{"formula": "tetragonal aluminum vanadium oxide (AlVO4)", "sg": "I-4m2", "case": "(100) facet, 3.7-Å-thick slab", "xc": "PET-OMat-S (machine-learned potential)", "surface energy per unit area [J/m^2]": 0.3}
{"formula": "AuCu3-type YIn3", "sg": "Pm-3m", "case": "(111) facet, 5.3-Å-thick slab", "xc": "DFT (r2SCAN)", "average DOS within approximately ±0.2 eV of the Fermi level [states/eV per atom]": 0.698}
{"formula": "Ti2HfCN2", "sg": "I4/mmm", "case": "(110) surface, 4.4 Å film", "xc": "DFT (PBEsol)", "work function Φ [eV]": 2.8}
{"formula": "trigonal barium zirconium sulfide (BaZrS3)", "sg": "P3m1", "case": "(11-20) facet, 8.9-Å-thick slab", "xc": "HSE06@PBE", "theoretical band-gap energy [eV]": 2.7, "measured": "bulk BaZrS3 (distorted perovskite, Pnma): band gap 1.85 eV (ceramic, optical measurement)"}
{"formula": "GeBi2Te4", "sg": "R3m", "xc": "rev-vdW-DF2", "E_form [eV/atom]": -0.2, "measured": "GeBi2Te4 (R-3m): formation enthalpy -149.8 kJ/mol (298 K, EMF)"}
{"formula": "L21 NbRu2Al", "case": "(110) facet, 8.7-Å-thick slab", "xc": "DFT (LDA)", "remark": "doubtful: it includes the strain energy of another functional's geometry", "surface energy per unit area [J/m^2]": 2.9}
{"formula": "trigonal zirconium tantalum carbide (ZrTa5C6)", "sg": "P-3m1", "case": "B_C defect (site 3 of 3), with 4.17% boron", "xc": "DFT (PBEsol)", "a-axis length [Å]": 3.170, "c [Å]": 15.53, "doped-site bond distance d_avg, averaged over the 6 nearest neighbours [Å]": 2.247, "volume change per atom [%]": 0.338}
{"formula": "PbBrI", "sg": "R3m", "case": "sheet, 3 layers", "xc": "vdW-DF-cx", "remark": "doubtful", "electron affinity [eV]": 3.6}